DFT results

Within the RPA on formation and cohesion (on r²SCAN's orbitals), RhSn [Pnma] (remark: from white Sn) is found to have a RPA-calculated E_form of -0.54 eV/atom.

Within r²SCAN+rVV10, the (011) surface plane of Ca4ZrN4 [P-1] is found to have a surface energy per unit area of 1.30 J m-2.

CsSrPO4 [P21/m] was studied in DFT-HSE06, where its calculated smallest direct band-gap energy E_g,dir equals 6.52 eV.

Within DFT-r2SCAN, the (11-20) surface plane of C14 Laves phase ScTc2 [P63/mmc] is found to have a surface energy per unit area of 2.38 J m-2.

Within DFT-r2SCAN, the (111) surface plane of Hf3Zr2Ni2 [Cmmm] (no spin) is found to have an E_vac − E_F of 4.15 eV.

Within DFT-r2SCAN, the (122) surface plane of TiFeSi [P-62m] is found to have a surface energy per unit area of 2.38 J m-2.

Within DFT-r2SCAN, Na3OCl [Pm-3m] is found to have a magnetization M of 0.00 Bohr magnetons per atom.

Within DFT-HSE06, Sc4Al2O9 [P21/c] is found to have a calculated VBM–CBM gap of 6.23 eV.

Within DFT-r2SCAN, the (010) surface of Ca2RuO4 [P21/c] is found to have a surface energy per unit area of 1.13 J m-2.

Within DFT-r2SCAN, the (100) surface plane of ThMo2Si2C [P4/mmm] is found to have a surface energy per unit area of 2.07 J m-2.

Within DFT-r2SCAN, SrZn(CO3)2 [R-3] is found to have a density ρ of 3.92 g/cm³, a decomposition energy (negative if stable) of 23 meV per atom and an atomisation energy per atom of 5.52 eV/atom.

Y4NiMn3O12 [P-1] was studied in DFT-r2SCAN, where its formation enthalpy equals -2.94 eV/atom.

Sr2Ca2P2O [I4/mmm] was studied in DFT-r2SCAN, where its formation enthalpy equals -1.93 eV/atom.

Within HSEsol, marcasite-type RuP2 [Pnnm] is found to have a magnetization M of 0.00 Bohr magnetons per atom.

The (11-20) surface plane of Zr5NiSb3 [P63/mcm] (no spin) was studied in DFT-r2SCAN, where its E_vac − E_F equals 4.04 eV.

D03 Fe3Si was studied in DFT-r2SCAN, where its density ρ equals 7.31 g/cm³, its atomisation energy per atom equals 4.87 eV/atom and its density of states at the Fermi level equals 0.69 per eV per atom. Measurements on Fe3Si (Fm-3m) find a density of 7.191 g/cm³ (single crystal, 293 K).

ErCrTeO6 [P-31c] was studied in DFT-HSE06, where its cell volume per atom equals 12.0 Å³/atom.

Within DFT-HSE06, antifluorite Mg2Ge [Fm-3m] is found to have a calculated VBM–CBM gap of 0.51 eV. In experiments on it, the band gap is 0.55 eV (cubic).

Within G0W0 from r²SCAN, YGG (Y3Ga5O12) is found to have a calculated minimum direct gap minus fundamental gap from G0W0, excluding exciton binding of 0.00 eV.

Tl2HgSnTe4 [I-42m] (light: sun, lifetime: 1, gap: HSE06, bands: semilocal, shift: 0.17) was studied in HSE06, with r²SCAN's spin-orbit correction and a shift set by hand (remark: with an input set by hand), where its calculated cell absorber E_g equals 0.85 eV.

Ti5Ga3 [I4/mcm] was studied in DFT-r2SCAN, where its density ρ equals 5.65 g/cm³, its decomposition energy (negative if stable) equals 52 meV per atom, its atomisation energy per atom equals 4.45 eV/atom and its density of states at the Fermi level equals 0.62 per eV per atom.

Within r²SCAN+rVV10, Ca4N2S [Cmcm] is found to have a bulk modulus B of 73 GPa.

Within r²SCAN+rVV10, the (100) surface plane of Y2SeS2 [Pnma] is found to have an ionization energy of 5.80 eV.

Within DFT-r2SCAN, CuAl2-type Cr2B is found to have a cell volume per atom of 9.2 Å³/atom. In the lab, it shows a volume of 9.67 Å³/atom (diffraction).

CaB2C4 [Amm2] was studied in DFT-HSE06, where its calculated smallest direct band-gap energy E_g,dir equals 0.33 eV.

Ti3NbAu2C2 [P3m1] was studied in DFT-r2SCAN, where its calculated VBM–CBM gap equals 0.00 eV.

Within r²SCANh, MgNi4O8 [R-3m] is found to have a magnetization M of 0.00 Bohr magnetons per atom.

Within r²SCANh, half-Heusler TiRhSb is found to have a cell volume per atom of 18.8 Å³/atom.

Within DFT-r2SCAN, CaCl2-type PtO2 is found to have a cell volume per atom of 10.7 Å³/atom.

Within DFT-r2SCAN, CaPd3Si2 [C2/m] is found to have a magnetization M of 0.00 Bohr magnetons per atom.

The (101) surface of ThRuSi3 [I4mm] was studied in DFT-r2SCAN, where its surface energy per unit area equals 1.70 J m-2.

The (110) surface plane of Ti5AlSb2 [I4/mcm] was studied in DFT-r2SCAN, where its E_vac − E_F equals 4.13 eV.